When Sr-åkermanite (Sr2MgSi2O7) (P-421m) is calculated with r2SCAN0, the volume is 13.6 Å³ per atom. When it is measured, the volume is 13.81 Å³/atom (293 K, diffraction).